Zn₃SiSe₂F₆ (P-3m1, #164), lattice fixed to that of Zn₃SiS₂F₆ / HSE06+BSE / BSE refractive index at 589 nm: 2.115
Al₆Se₅S (P3m1, #156), at 1 GPa / HSE06+BSE / BSE refractive index at 589 nm: 2.901
zinc zirconate (R3c, #161) / HSE06+BSE / BSE refractive index at 589 nm: 2.223
K₂NaTa₃O₉ (P-3m1, #164), (0001) plane strained biaxially by -2.4% / HSE06+BSE / BSE refractive index at 589 nm: 2.324
BaLi2GeS4 (I-42m) / HSE06+BSE / BSE refractive index at 589 nm: 2.363
zinc antimonate (C2/m, #12), at 15 GPa / HSE06+BSE / BSE refractive index at 589 nm: 2.089
Ga2ScAlO6 (C2/m) / HSE06+BSE / BSE refractive index at 589 nm: 2.074
lithium selenogallate (I-42d, #122), lattice fixed to that of LiAlSe₂ / HSE06+BSE / BSE refractive index at 589 nm: 2.671
Sc₂In₂Al₃N₇ (Cm, #8) / HSE06+BSE / BSE refractive index at 589 nm: 2.705
spinel zinc gallium oxide, uniaxial strain ε = +1.6% along [001] / HSE06+BSE / BSE refractive index at 589 nm: 2.001; vs experimental value: unstrained ZnGa2O4 (spinel, Fd-3m): refractive index 1.948 (single crystal, at 600 nm, ellipsometry)
CdSiN₂ (I-42d, #122), (001) plane strained biaxially by -1.2% / HSE06+BSE / BSE refractive index at 589 nm: 2.371
rosiaite (lead metaantimonate) / HSE06+BSE / BSE refractive index at 589 nm: 2.151; vs experimental value: refractive index 1.92 (at 589 nm, along c, immersion in Cargille liquids)
ZnAl2O4 spinel (Fd-3m) / HSE06+BSE / BSE refractive index at 589 nm: 1.853; vs experimental value: refractive index 1.805 (gahnite (spinel), at 589 nm, natural mineral)
MgGaAlS₃Se (P1, #1) / HSE06+BSE / BSE refractive index at 589 nm: 2.466
ScAgS₂ (P3m1, #156) / HSE06+BSE / BSE refractive index at 589 nm: 3.080
SrCaMg₄O₆ (C2/m, #12), (001) in-plane biaxial strain of +1.5%, no out-of-plane cell relaxation / HSE06+BSE / BSE refractive index at 589 nm: 1.940
orthorhombic-I ZrO2 (Pbca) / G0W0+BSE / BSE refractive index at 589 nm: 2.275; vs experimental value: ZrO2 (phase not stated): refractive index 2.173
SiN₂ (Pa-3, #205), ε = +2.4% along [001], all other strain components zero / HSE06+BSE / BSE refractive index at 589 nm: 2.352
Pb₂CdBr₆ (P-31m, #162), uniaxial strain ε = -1.5% along [11-20] / HSE06+BSE / BSE refractive index at 589 nm: 2.486
orthorhombic magnesium silicon nitride (Pna2₁, #33), uniaxial strain ε = -0.8% along [001] / HSE06+BSE / BSE refractive index at 589 nm: 2.149
Bi₂MoO₆ (I-42m, #121) / G0W0+BSE / BSE refractive index at 589 nm: 2.594
calcium tin oxide (R-3, #148), applied [0001]–[1-100] shear of +0.75% / HSE06+BSE / BSE refractive index at 589 nm: 2.011
wurtzite aluminium nitride, applied [1-100]–[11-20] shear of +4.5% / HSE06+BSE / BSE refractive index at 589 nm: 2.230; vs experimental value: unstrained AlN (wurtzite, P63mc): refractive index 2.2 (300 K)
Ba₃Sc₄O₉ (R-3, #148), (0001) plane strained biaxially by -2% / HSE06+BSE / BSE refractive index at 589 nm: 2.177